DFT results

Task: estimate the rev-vdW-DF2 result for an isolated sheet of FeCl$_2$ (#166) (1L).
Answer: electron work function 5.68 eV

Q: What does GGA-PBEsol give for the (110) surface plane of FeCo (#221) (d$_{slab}$ = 9.9 Å)?
A: The electron work function is 4.99 eV.

Task: estimate the GGA-PBEsol result for the (100) surface plane of HfTi$_2$ (#12) (d$_{slab}$ = 9.7 Å).
Answer: electron work function 4.34 eV

Experiment gives TaS2 (P63/mmc) a work function of 5.6 eV.
Task: estimate the r²SCAN result for an isolated sheet of 2H-TaS$_2$ (1L).
Answer: electron work function 6.03 eV

Q: What does GGA-PBE give for the (010) surface plane of AuCuSn$_8$ (#21) (d$_{slab}$ = 11.8 Å)?
A: The electron work function is 4.01 eV.

Experimentally, NiTe2 (P-3m1) has a work function of 4.5 eV (single crystal, (0001) face, 300 K, low-energy cutoff in two-photon photoemission).
Q: What does r²SCAN give for the (11-20) surface plane of 1T-NiTe$_2$ (#164) (d$_{slab}$ = 5.8 Å)?
A: The electron work function is 4.84 eV.

Q: What does r²SCAN give for an isolated sheet of ZrSnS$_2$TeSe (remark: doubtful)?
A: The electron work function is 5.60 eV.

Task: estimate the r2SCAN+rVV10 result for the (010) surface plane of WGeSi (#63) (d$_{slab}$ = 12.1 Å).
Answer: electron work function 4.45 eV

Q: What does GGA-PBEsol give for Pb$_\text{Bi}$ in a sheet of GeBi$_2$Te$_4$ (+1% in-plane biaxial strain, 1 in 8 substituted) (remark: doubtful: the k-mesh, or the interpolation on it, may be too coarse)?
A: The electron work function is 5.28 eV.

Task: estimate the GGA-PBE result for an isolated sheet of TiSnS$_2$Te$_2$ (remark: doubtful).
Answer: electron work function 5.37 eV

Experiment gives InSe (R3m) a work function of 4.5 eV ((001) face, XPS secondary-electron cutoff).
Task: estimate the r²SCAN result for the (110) surface plane of B1 InSe (d$_{slab}$ = 6.3 Å).
Answer: electron work function 4.70 eV

Task: estimate the r²SCAN result for the (0001) surface plane of NaMo$_3$Se$_3$ (#176) (d$_{slab}$ = 11.2 Å).
Answer: electron work function 4.57 eV

Task: estimate the GGA-PBE result for the (100) surface plane of MgNi$_2$AgGe$_2$ (#31) (d$_{slab}$ = 4.0 Å).
Answer: electron work function 4.11 eV

Q: What does GGA-PBEsol give for the (10-11) surface plane of Ni$_2$Cu$_3$ (#166) (d$_{slab}$ = 4.3 Å)?
A: The electron work function is 4.85 eV.

As measured, Pt2Si (I4/mmm) has a work function of 5.17 eV (photoemission in ultrahigh vacuum).
Q: What does rev-vdW-DF2 give for the (101) surface of Pt2Si (I4/mmm) (9.8 Å film)?
A: The electron work function is 5.28 eV.

Q: What does r²SCAN give for an isolated sheet of Ti$_2$PbBiO$_6$ (#146) (1L)?
A: The electron work function is 1.99 eV.

Q: What does GGA-PBE give for the (100) surface of Fe2ZrSi2 (I4/mmm) (3.8 Å film) (remark: doubtful)?
A: The electron work function is 4.59 eV.

Q: What does GGA-PBEsol give for the (001) surface of TaW2 (Fmmm) (6.7 Å film)?
A: The electron work function is 4.95 eV.

Task: estimate the GGA-PBEsol result for the (11-20) surface plane of ordered SnS$_{0.5}$Se$_{0.5}$ (#166) (d$_{slab}$ = 6.2 Å).
Answer: electron work function 4.17 eV

Experimentally, the (001) surface of Fe (Im-3m) has a work function of 4.67 eV ((001) face).
Q: What does PBE+rVV10L give for the (001) surface of bcc Fe (Im-3m) (9.9 Å film)?
A: The electron work function is 3.98 eV.

Q: What does GGA-PBE give for the (001) surface plane of CoCu$_2$ (#139) (d$_{slab}$ = 11.2 Å)?
A: The electron work function is 4.55 eV.

Q: What does revPBE give for the (010) surface of TiAlAs (Fdd2) (4.4 Å film)?
A: The electron work function is 3.84 eV.

Q: What does rev-vdW-DF2 give for an isolated sheet of TaTi$_2$Se$_6$ (#12) (1L)?
A: The electron work function is 5.18 eV.

Q: What does GGA-PBE give for the (100) surface plane of PtPdGe$_2$ (#31) (d$_{slab}$ = 3.6 Å)?
A: The electron work function is 4.84 eV.